MgPdGa (I4mm) was studied in MS0, where its N(E) within ~0.2 eV of E$_{F}$ equals 0.277 states/eV per atom and its ⟨v$_{F}$⟩ equals 8.734 10⁵ m/s.

Ga$_{4}$SbBi$_{3}$ (R3m) was studied in PBEsol, where its N(E) within ~0.2 eV of E$_{F}$ equals 0.082 states/eV per atom.

Within HSE06, UPt$_{2}$Sn (P6$_{3}$/mmc) ((0001) plane strained biaxially by +0.8%) is found to have a N(E) within ~0.2 eV of E$_{F}$ of 0.563 states/eV per atom, a DOS spin polarization near E$_{F}$ of 4.81 % and a largest atomic spin magnetic moment of 1.947 μ_B.

Co2Ni2GeSi (P4mm) was studied in PBEsol, where its N(E) within ~0.2 eV of E$_{F}$ equals 1.177 states/eV per atom, its DOS spin polarization near E$_{F}$ equals -41.62 %, its Hill-averaged shear modulus G$_{H}$ equals 49.77 GPa, its VRH Young's modulus equals 138.1 GPa, its elastic stiffness coefficient c$_{11}$ equals 230.9 GPa and its elastic stiffness coefficient c$_{12}$ equals 199.9 GPa.

Within r2SCAN, Ba2IrO4 (P2/m) is found to have a N(E) within ~0.2 eV of E$_{F}$ of 0.271 states/eV per atom, a DOS spin polarization near E$_{F}$ of -95.84 %, a Hill-averaged shear modulus G$_{H}$ of 35.59 GPa, a VRH Young's modulus of 92.94 GPa, a largest atomic spin magnetic moment of 0.481 μ_B and a Poisson's ratio from the Hill-averaged bulk and shear moduli of 0.306. Measurements on Ba2IrO4 (I4/mmm) find an ordered moment of 0.34 μB (for Ir, muon spin rotation).

Within LAK, C2Sc2Ti (C2/m) (same cell size and shape as Sc2MnC2) is found to have a N(E) within ~0.2 eV of E$_{F}$ of 0.492 states/eV per atom.

TiAu2 (I4/mmm) (+1.5% biaxial strain in the (110) plane, other dimensions held) was studied in SOGGA, where its N(E) within ~0.2 eV of E$_{F}$ equals 0.616 states/eV per atom, its ⟨v$_{F}$⟩ equals 2.131 10⁵ m/s, its DOS spin polarization near E$_{F}$ equals 31.74 %, its largest atomic spin magnetic moment equals 0.246 μ_B, its energy difference ΔE with respect to the unstrained lattice equals 9.480 meV/atom and its average in-plane normal stress (+ tensile, − compressive) equals 6.223 GPa.

K2HgF6 (Fm-3m) was studied in PBEsol, where its N(E) within ~0.2 eV of E$_{F}$ equals 0.874 states/eV per atom.

Within HSE06+D3(BJ), niobium trisulfide (Cmcm) is found to have a N(E) within ~0.2 eV of E$_{F}$ of 0.217 states/eV per atom.

CeNi (Cmcm) (uniaxial strain ε = -0.5% along [010]) was studied in PBEsol+SOC, where its N(E) within ~0.2 eV of E$_{F}$ equals 2.692 states/eV per atom and its ⟨v$_{F}$⟩ equals 1.216 10⁵ m/s.

bcc tantalum was studied in LDA, where its N(E) within ~0.2 eV of E$_{F}$ equals 1.305 states/eV per atom and its ⟨v$_{F}$⟩ equals 6.244 10⁵ m/s.

NbHfBa2O6 (Fm-3m, cubic) was studied in PBEsol, where its N(E) within ~0.2 eV of E$_{F}$ equals 0.217 states/eV per atom.

Within r2SCAN, BaZnCd$_{6}$ (P4/mmm) ((110) plane strained biaxially by +1%) is found to have a N(E) within ~0.2 eV of E$_{F}$ of 0.457 states/eV per atom, an energy difference ΔE with respect to the unstrained lattice of 0.841 meV/atom and an average in-plane normal stress (+ tensile, − compressive) of 0.555 GPa.

Within PBEsol, Ti$_{7}$Bi (I4/mmm) ((110) plane strained biaxially by -3%) is found to have a N(E) within ~0.2 eV of E$_{F}$ of 1.383 states/eV per atom, an energy difference ΔE with respect to the unstrained lattice of 25.86 meV/atom and an average in-plane normal stress (+ tensile, − compressive) of -8.038 GPa.

Ti$_{2}$GaC MAX phase (P6$_{3}$/mmc) ((11-20) plane strained biaxially by +1.5%) was studied in r2SCAN, where its N(E) within ~0.2 eV of E$_{F}$ equals 0.325 states/eV per atom, its energy difference ΔE with respect to the unstrained lattice equals 6.133 meV/atom and its average in-plane normal stress (+ tensile, − compressive) equals 4.861 GPa.

Zr2W2N3 (C2/m) (-1.6% uniaxial strain along [100]) was studied in HISS, where its N(E) within ~0.2 eV of E$_{F}$ equals 0.166 states/eV per atom, its energy difference ΔE with respect to the unstrained lattice equals 3.497 meV/atom and its σ (uniaxial, tension positive) equals -5.910 GPa.